- HRhS2 in Pmn21, no. 31, (010)-plane biaxial strain: +2%, cell clamped out of plane: HSE06+D3 (remark: without LO-TO splitting) highest zone-center phonon 2674 cm-1
- MgLaZn2Cd in I-4m2: rSCAN density of states within about 0.2 eV of the Fermi level 0.770 states/eV per atom
- Al2SiTe in I-42d, no. 122: r2SCAN (remark: without LO-TO splitting) highest zone-center phonon 470 cm-1
- Sn7Se5Te2 in R-3m, no. 166: HSE06 theoretical band gap 0.00 eV
- Pd2ZnAl in Fm-3m, no. 225: HSE06 volume 14.2 Å³/atom
- Nb2Pd in Fmmm, no. 69, biaxial ε∥ = -0.5%, (100) plane: OFR2 density of states within about 0.2 eV of the Fermi level 0.695 states/eV per atom, mean Fermi velocity 5.082 10⁵ m/s, energy relative to the unstrained cell 0.462 meV/atom, mean in-plane stress, positive in tension -0.779 GPa
- SrAuSb in P-6m2: vdW-DF-cx density of states within about 0.2 eV of the Fermi level 0.197 states/eV per atom
- BaSrIn4O8 in Pm, no. 6: r²SCAN+D3(BJ) theoretical band gap 2.65 eV
- BaHfN2 in P4/nmm: HSE06 theoretical smallest direct gap 2.318 eV [experiment: smallest direct gap 2.18 eV (298 K, diffuse reflectance)]
- WV3S8 in P-6m2, no. 187: r2SCAN magnetic moment 0.24 μB/atom
- Zn2Ga3AlO8 in R-3m, no. 166: PBEsol static dielectric constant 10.7
- AlB7N8 in P3m1, no. 156, biaxial ε∥ = +1%, (0001) plane: HSE06 theoretical band gap 4.90 eV
- CsRbH2I4 in I422, no. 97: r2SCAN volume 40.8 Å³/atom
- NiAuAl2 in R3m: EAM (force field) (remark: doubtful: it relaxed to a cell whose proportions differ from the given one's by over 8%) elastic constant C44 27.85 GPa, Poisson's ratio (Hill average) 0.366, longitudinal speed of sound in a polycrystal 4.306 km/s, transverse speed of sound in a polycrystal 1.981 km/s, elastic Debye temperature 266.0 K
- HfNiSi2 in P4/nmm, no. 129: PET-OMat-S (machine-learned potential) formation energy -0.63 eV/atom
- infinite-layer SrCuO2, biaxial ε∥ = -1.6%, (001) plane: PET-OMAD-S (machine-learned potential) volume 12.6 Å³/atom
- PbZn4SSe4 in R3m, no. 160: r2SCAN electron effective mass 0.91 m_e
- In4GaNAs4 in I-4, no. 82: r²SCANh volume 23.9 Å³/atom
- HfTiFe4 in F-43m: GAM (remark: doubtful) magnetic moment 1.27 μB/atom
- GaAl5Sb6 in P-4m2: PBEsol volume 29.2 Å³/atom
- Mg2CdZnSeS3 in Pm, no. 6: r²SCAN+D3(BJ)-ATM (remark: doubtful: it includes the strain energy of another functional's geometry) energy of mixing from Mg2CdZnSe4 and Mg2CdZnS4 in the Amm2 structure 7.118 meV/atom
- Hg4SnGe3S4 in P3m1, no. 156: PBEsol formation energy -0.14 eV/atom
- LaYCuZn in F-43m, no. 216, using the LaYAgZn cell parameters: r2SCAN (remark: without LO-TO splitting) highest zone-center phonon 122 cm-1
- Cd2Mg2STe2Se in Amm2, no. 38: HSE06 theoretical band gap 1.97 eV